orthorhombic HgSO₄ (Pmn2₁, no. 31) by PBE (remark: doubtful) → volume 14.0 Å3/atom; vs experimental value: volume = 12.65 Å³/atom (diffraction)
wurtzite BP by PBEsol → bulk modulus 170 GPa; vs experimental value: BP (F-43m): bulk modulus = 172 GPa
rhombohedral MoS₂, (0001)-plane biaxial strain: +1.5% by rev-vdW-DF2 → volume 18.2 Å3/atom; vs experimental value: unstrained MoS2 (R3m): volume = 17.61 Å³/atom (diffraction)
orthorhombic Sn₂Cd₂Ti₂Zr (Fmmm, no. 69) by PET-MAD-S 1.6 (machine-learned potential) → Voigt–Reuss–Hill shear modulus 47.38 GPa, aggregate Young's modulus Y (VRH) 121.8 GPa
α-SnS (Pnma), +2.4% biaxial strain in the (100) plane, other dimensions held by rVV10 → softest optical mode frequency at q = 0 (negative if unstable) 35.50 cm-1
rhombohedral ordered ZnSn₀.₅Si₀.₂₅Ge₀.₂₅O₃ (R3, no. 146), at p = 10 GPa by HSE06@PBE → calculated Eg 3.79 eV
karrooite (Ti₂MgO₅) (Cmcm, no. 63), (001)-plane biaxial strain: +0.5% by PBE → volume 11.7 Å3/atom; vs experimental value: unstrained Ti2MgO5 (Cmcm): volume = 11.37 Å³/atom (diffraction)
cubic Co₂NiSe₄ (Fd3̄m, no. 227) by PBEsol → DOS within ~0.4 eV of EF 0.498 states/eV per atom
rhombohedral TiBaO₃ (R3m, no. 160), (0001)-plane biaxial strain: +1.5% by PBEsol → softest optical mode frequency at q = 0 (negative if unstable) 154.3 cm-1, average high-frequency dielectric constant 5.797, mean long-wavelength refractive index 2.408, optical anisotropy Δn (ne − no) -0.134; vs experimental value: unstrained TiBaO3 (P4mm): electronic permittivity = 5.76 (approximate, square of visible refractive index 2.4), refractive index = 2.39 (single crystal, wavelength not explicitly stated), size of the birefringence = 0.097 (single crystal, at 450 nm)
monoclinic AgAsO₂ (C2, no. 5), +1.5% uniaxial strain parallel to [001] by PBEsol → low-frequency dielectric constant 9.1
cubic Al (Fm3̄m, no. 225) by LDA → elastic stiffness c44 44.43 GPa; vs experimental value: C44 = 28.34 GPa (single crystal, 300 K)
α-Cr₂O₃, +1% (112̄0) biaxial strain, out-of-plane dimension fixed by PBEsol → average nearest-neighbor distance 1.952 Å, minimum first-shell coordination distance d_min of O 1.952 Å, distance from oxygen to the furthest atom in its first coordination sphere 2.012 Å